DFT results

At the DFT (PBEsol) level, a sheet of Re2Se2STe (remark: doubtful) shows an electron work function of 3.99 eV. According to PW91, SrRuO3 (I4/mcm) (-2.4% biaxial strain in the (001) plane) has a magnetic moment of 0.34 Bohr magnetons per atom. Experiment gives unstrained SrRuO3 (orthorhombic distorted perovskite (GdFeO3 type), Pnma) a saturation moment per atom of 0.28 μB (high-field magnetization). At the RPBE level, Mn3Ge (Pm-3n, #223) shows a computed band gap E_g of 0.00 eV. In experiments on Mn3Ge (phase not stated), the band gap is 0 eV (a metal, no gap). According to MACE-MPA-0 (machine-learned potential), WMo2AlN4 (Cm, #8) (+0.75% isotropic strain within the (001) plane) has a volume of 12.0 A^3/atom. According to DFT (r2SCAN), Mo2Pd3 (Cmcm) (remark: doubtful: the average over energy may be far from the value at the Fermi level itself, and can even change the other way) has a DOS within ~0.4 eV of E_F of 0.773 states/eV per atom. At the rigid-ion Morse (force field) level, MgCoO2 (P3m1) (remark: not the ground state) shows a polycrystalline shear modulus in the Voigt-Reuss-Hill approximation of 31.45 GPa, a Young's modulus (Voigt–Reuss–Hill average) of 86.63 GPa, a stiffness matrix element C11 of 170.5 GPa, a stiffness matrix element C12 of 111.2 GPa, a stiffness matrix element C13 of 98.60 GPa and a stiffness matrix element C33 of 124.5 GPa. At the DFT (PBE) level, orthorhombic tridymite (silica) (C222_1, #20) (ε_[100] = +2.4%, uniaxial) shows a min. optical phonon freq. at Γ (imag. as negative) of -36.83 1/cm, a relative permittivity ε_r (electronic contribution, averaged over directions) of 2.148 and a directionally averaged long-wavelength refractive index of 1.466. Experiment gives unstrained SiO2 (phase not stated) an electronic permittivity of 2.3 (from n squared). Experiment gives unstrained SiO2 (tridymite) a refractive index of 1.47 (average). According to DFT (PBE), CuAu-ordered copper indium telluride has a formation energy from the elements of -0.26 eV/atom. Experiment gives CuInTe2 (I-42d) a formation enthalpy of -0.2775 eV/atom.